DFT results

## Al<sub>4</sub>SiO<sub>8</sub> (space group C2/m)
MACE-MPA-0 (machine-learned potential) results
Hill-averaged shear modulus G<sub>H</sub>: 107.3 GPa
Hill-averaged Young's modulus: 270.2 GPa
Poisson's ratio (Voigt–Reuss–Hill average): 0.259
polycrystalline P-wave velocity: 9.794 km s⁻¹
aggregate shear-wave velocity V<sub>S</sub>: 5.584 km s⁻¹
Debye temperature from elastic constants: 863.4 K

## MoV<sub>2</sub>TiSi<sub>8</sub> (space group Pmm2)
PET-MAD-S 1.6 (machine-learned potential) results
Hill-averaged shear modulus G<sub>H</sub>: 78.34 GPa
Hill-averaged Young's modulus: 200.4 GPa
frequency of the highest optical mode at Γ in the computed cell: 474.7 cm⁻¹

## SnSi<sub>2</sub>CGe<sub>2</sub> (space group Imm2)
LDA results
Hill-averaged shear modulus G<sub>H</sub>: 70.59 GPa
Hill-averaged Young's modulus: 171.3 GPa
Poisson's ratio (Voigt–Reuss–Hill average): 0.213
Vickers hardness (empirical model): 10.66 GPa
polycrystalline P-wave velocity: 6.217 km s⁻¹
aggregate shear-wave velocity V<sub>S</sub>: 3.752 km s⁻¹

## SnZrSrBaO<sub>6</sub> (space group F-43m)
PBE results
Hill-averaged shear modulus G<sub>H</sub>: 89.38 GPa
Hill-averaged Young's modulus: 221.9 GPa
Poisson's ratio (Voigt–Reuss–Hill average): 0.241
polycrystalline P-wave velocity: 6.604 km s⁻¹
aggregate shear-wave velocity V<sub>S</sub>: 3.857 km s⁻¹
Debye temperature from elastic constants: 520.2 K

## Pb<sub>12</sub>S<sub>10</sub>TeSe (space group C2/m)
PET-MAD-S 1.6 (machine-learned potential) results
Hill-averaged shear modulus G<sub>H</sub>: 25.84 GPa
Hill-averaged Young's modulus: 66.76 GPa
frequency of the highest optical mode at Γ in the computed cell: 222.7 cm⁻¹
Pb<sub>6</sub>S<sub>5</sub>Se–Pb<sub>6</sub>S<sub>5</sub>Te mixing energy (P2/m endmembers as reference): 1.019 meV atom⁻¹

## MgSiO<sub>3</sub> (space group C2/m)
MACE-MPA-0 (machine-learned potential) results
Hill-averaged shear modulus G<sub>H</sub>: 80.39 GPa
Hill-averaged Young's modulus: 198.2 GPa
frequency of the highest optical mode at Γ in the computed cell: 994.7 cm⁻¹
Poisson's ratio (Voigt–Reuss–Hill average): 0.233
polycrystalline P-wave velocity: 8.493 km s⁻¹
aggregate shear-wave velocity V<sub>S</sub>: 5.013 km s⁻¹
observed: MgSiO3 (Pbca): Poisson's ratio = 0.215 (295 K, Voigt-Reuss-Hill average of measured elastic constants); MgSiO3 (bridgmanite, Pnma): shear modulus = 184.2 GPa; MgSiO3 (perovskite, Pnma): longitudinal speed of sound = 10.86 km/s (298 K, ultrasonic), transverse speed of sound = 6.49 km/s (298 K, ultrasonic); MgSiO3 (phase not stated): Young's modulus = 90 GPa (ceramic)

## Al<sub>3</sub>In<sub>3</sub>As<sub>5</sub>P (space group Cm)
PET-OMAD-S (machine-learned potential) results
Hill-averaged shear modulus G<sub>H</sub>: 29.74 GPa
Hill-averaged Young's modulus: 76.94 GPa
frequency of the highest optical mode at Γ in the computed cell: 395.7 cm⁻¹
InAlAs<sub>2</sub>–InAlP<sub>2</sub> mixing energy (Cm endmembers as reference): 1.247 meV atom⁻¹
Poisson's ratio (Voigt–Reuss–Hill average): 0.294
Vickers hardness (empirical model): 4.491 GPa

## PdTiSi<sub>2</sub> (space group Pmn2<sub>1</sub>)
PET-OMAD-S (machine-learned potential) results
Hill-averaged shear modulus G<sub>H</sub>: 49.95 GPa
Hill-averaged Young's modulus: 135.5 GPa
Poisson's ratio (Voigt–Reuss–Hill average): 0.356
polycrystalline P-wave velocity: 6.004 km s⁻¹
aggregate shear-wave velocity V<sub>S</sub>: 2.837 km s⁻¹
Debye temperature from elastic constants: 393.6 K